Calculated properties

| Crystal | Symmetry | System | Functional | Theoretical direct band gap [eV] | experiment |
|---|---|---|---|---|---|
| InGaN2 | P3m1 | - | PBEsol+SOC | 0.306 | In0.5Ga0.5N (alloy, wurtzite, P63mc): band gap = 1.75 eV (film, 295 K, optical absorption) |
| HfPdS4 | No. 10 | - | rev-vdW-DF2 | 0.524 | - |
| Janus SnSSe | No. 156 | -1.6% biaxial strain parallel to (0001) | PBE+D3 | 1.210 | - |
| In2SbI | No. 186 | +2% biaxial strain parallel to (0001) | DFT-HSE06 | 1.207 | - |